Compound & Space group & System & Theory & Remark & Result & measured \\
\hline
BaV2O6 (barium vanadium oxide) & #12 & - & CHGNet 0.3.0 (machine-learned potential) & - & volume 19 Å³ per atom & - \\
TaWSe3S & Pm & -0.75% biaxial strain in the (001) plane & rVV10 & - & volume 21 Å³ per atom & - \\
CsLiTe (cesium lithium telluride) & #62 & - & PET-OMat-S (machine-learned potential) & - & lowest optical phonon at the zone centre (negative if imaginary) 27.80 cm⁻¹ & - \\
intermetallic YTi5Al4 & #123 & on the lattice of YSc5Al4 & r2SCAN & - & net magnetic moment 0.6 μB per atom & - \\
InGaO3 & R32 & - & HISS & - & calculated band gap 4.5 eV & InGaO3 (β-Ga2O3 type, C2/m): band gap = 3.3 eV (approximate) \\
intermetallic CuZn2Al6 & #189 & - & r2SCAN & - & volume 15 Å³ per atom & - \\
ZnAg2SiO4 & #7 & +1% uniaxial strain along [001] & PBEsol & - & volume 13 Å³ per atom & unstrained ZnAg2SiO4 (Pc): volume = 12.98 Å³/atom (diffraction) \\
H-phase AlTi2N & - & -0.5% biaxial strain in the (0001) plane & r2SCAN & without LO-TO splitting & highest zone-center phonon frequency 607 cm⁻¹ & - \\
CdAl4P4Te & R3m & - & r2SCAN & - & volume 23 Å³ per atom & - \\
TiHf2Se4Te2 & #12 & - & rev-vdW-DF2 & - & volume 26 Å³ per atom & - \\
BiIn2SbS6 & #31 & - & HSE06 & doubtful: it includes the strain energy of another functional's geometry & energy of mixing from InSbS3 and InBiS3 in the Pnma structure 1.075 meV/atom & - \\
Tl2Na2TiTe4 (thallium sodium titanium telluride) & #21 & - & PET-MAD-S 1.6 (machine-learned potential) & - & formation energy -0.7 eV per atom & - \\
NbWGeC3 & P3m1 & - & r2SCAN & without LO-TO splitting & highest zone-center phonon frequency 679 cm⁻¹ & - \\
LaSO3Cl & P21/m & - & PBEsol & - & shear modulus (Hill average) 13.77 GPa; Young's modulus (Hill average) 37.39 GPa; highest zone-centre vibration of the computed cell 991.1 cm⁻¹; Poisson's ratio (Hill average) 0.358; longitudinal speed of sound in a polycrystal 4.432 km/s; transverse speed of sound in a polycrystal 2.086 km/s & - \\
ordered HgSn0.5Ge0.5As2 & #82 & - & r2SCAN & - & calculated band gap 0.0 eV & - \\
Y2PdAg & P4/mmm & - & MS1 & - & volume 23 Å³ per atom & - \\
HfSeH2 & #31 & +2% uniaxial strain along [100] & PET-OMAD-S (machine-learned potential) & - & lowest optical phonon at the zone centre (negative if imaginary) 95.19 cm⁻¹ & - \\
BaMgZnGa2 & I-4m2 & +1% uniaxial strain along [110] & HSE06 & without LO-TO splitting & highest zone-center phonon frequency 225 cm⁻¹ & - \\
KPS & #11 & - & optPBE-vdW & without LO-TO splitting & highest zone-center phonon frequency 528 cm⁻¹ & - \\
V2O5 (vanadium oxide) & #9 & - & PBEsol & - & formation energy -2.3 eV per atom & V2O5 (Pmmn): formation enthalpy = -370.6 kcal/mol, or -2.296 eV/atom (298.15 K) \\
chalcopyrite SnZnAs2 & - & +1% biaxial strain in the (001) plane, other dimensions held & GW (G₀W₀@HSE06) & - & calculated band gap 0.6 eV & unstrained SnZnAs2 (I-42d): band gap = 0.7 eV (polycrystal, thermal gap from Arrhenius slope of high-temperature conductivity) \\
Ga2AlPSb2 & P3m1 & - & PET-OMat-S (machine-learned potential) & - & lowest optical phonon at the zone centre (negative if imaginary) 41.63 cm⁻¹ & - \\
intermetallic Mg5Au & #123 & - & SCAN & - & formation energy -0.3 eV per atom & - \\
AlB2 (aluminum boride) & #191 & - & MN12-L & - & density of states within about 0.4 eV of the Fermi level 0.114 states/eV per atom & - \\